PET-OMAD-S (machine-learned potential) predicts that SnGe5Si2 [R3m] (+1.5% biaxial strain in the (0001) plane, other dimensions held) has an energy relative to the unstrained cell of 4.865 meV/atom and a mean in-plane stress, positive in tension of 2.159 GPa.

HSEsol gives a sheet of SnO2 an electron affinity of 5.19 eV.

PBE predicts that GeTiCSn [#25] has a volume of 19.9 Å³/atom.

HSE06 predicts that HfSnO4 [Cmmm] (+1% biaxial strain in the (001) plane) has a calculated band gap of 3.76 eV.

r2SCAN predicts that HfTiO4 [#164] has a volume of 26.9 Å³/atom.

PBE0@PBE gives Ge2Y2Te5 [#164] (-1.5% uniaxial strain along [1-100]) a calculated band gap of 1.85 eV.

r2SCAN+rVV10 predicts that ScSbSe2Te [#160] has a volume of 27.3 Å³/atom.

GW (G0W0@PBEsol) gives beta-Y2Si2O7 [C2/m] (+1% uniaxial strain along [001]) a calculated band gap of 6.92 eV.

rev-vdW-DF2 predicts that SnPb2CGe2 [#156] has a density of states within about 0.2 eV of the Fermi level of 0.398 states/eV per atom.

PET-OMat-S (machine-learned potential) gives Fe3Ni3C2 [#5] a shear modulus (Hill average) of 80.84 GPa and a Young's modulus (Hill average) of 215.6 GPa.

PBEsol gives Pb3MgSnS5 [#107] (+3% biaxial strain in the (100) plane) a lattice constant c of 29.57 Å, a density of 6.137 g/cm³, a mean distance to the nearest neighbour of 2.699 Å, a shortest distance from Sn to its first shell of neighbours of 2.632 Å, a longest distance from Sn to its first shell of neighbours of 3.367 Å and a strain normal to the (100) plane of -2.012 %.

PBEsol predicts that Al5C3N [#194] (+1% uniaxial strain along [0001]) has a static permittivity of 19.8.

r2SCAN predicts that AlPO4 [#152] (on the lattice of FePO4) has a mean electron mass of 0.53 m_e.

vdW-DF2 predicts that Ba2ZrPbO6 [#123] (+2% uniaxial strain along [110]) has an energy relative to the unstrained cell of 3.647 meV/atom and a uniaxial stress, positive in tension of 3.401 GPa.

PBE+D3(BJ) gives InGaSb2 [P3m1] a volume of 31.7 Å³/atom.

PBE predicts that Sc2AlRuO6 [R3] has a density of states within about 0.2 eV of the Fermi level of 0.516 states/eV per atom, a spin polarisation near the Fermi level of -98.01 % and a largest spin moment on one atom of 0.747 μB.

LDA gives Co3Al [#59] a net moment of 0.84 μB/atom.

HSE06@PBE predicts that MgCd2S3 [#156] (on the lattice of MgZn2S3) has a calculated smallest direct gap of 2.979 eV.

PBE+D3+SOC gives CdHgS2 [#160] a calculated band gap of 0.41 eV.

As measured, KBr (NaCl structure, Fm-3m) has a band gap of 7.5 eV (approximate value). PBEsol+SOC gives KBr [Pm-3m] a calculated smallest direct gap of 4.091 eV.

PBE gives TaNbN2 [#5] an energy of formation of -1.18 eV/atom.

PBEsol gives SiGe5N8 [Pm] (-0.5% uniaxial strain along [010]) a lattice constant a of 7.977 Å, a lattice constant b of 3.037 Å, a lattice constant c of 7.991 Å, a density of 4.979 g/cm³, a mean distance to the nearest neighbour of 1.804 Å and a shortest distance from Ge to its first shell of neighbours of 1.818 Å.

When unstrained Co (P63/mmc) is measured, the volume is 11.07 Å³/atom (diffraction). PBEsol predicts that hcp Co [P63/mmc] (-0.8% biaxial strain in the (0001) plane) has a volume of 10.2 Å³/atom.

rev-vdW-DF2 gives an isolated sheet of GeSb2Se4 (-1% uniaxial strain in its plane, at right angles to a shortest lattice vector) (remark: doubtful) an electron affinity of 4.92 eV.

PET-MAD-S 1.6 (machine-learned potential) predicts that MgCdZn2S4 [#6] has a volume of 21.7 Å³/atom.

As measured, LiTaO3 (R3c) has a smallest direct gap of 4.9 eV (298 K). PBE0@PBE gives LiNbO3-type LiTaO3 (started as R3c) a calculated smallest direct gap of 6.280 eV.

LDA predicts that RbAgCl2 [#164] has a calculated band gap of 2.19 eV.

TPSS predicts that Pb2ZrSnO6 [#123] (at 16 GPa) has a hole mass (harmonic mean over directions) of 0.446 m_e.

PBEsol gives InAlO3 [#161] a hole mass (harmonic mean over directions) of 2.707 m_e.

SCAN gives In5AlP6 [#115] (at 1.5 GPa) a hole mass (harmonic mean over directions) of 0.217 m_e.

PBEsol predicts that an isolated sheet of Ta2MoS6 has a calculated band gap of 0.21 eV.

GFN1-xTB (tight binding) predicts that Ti4VCN4 [R3m] has a volume of 8.9 Å³/atom.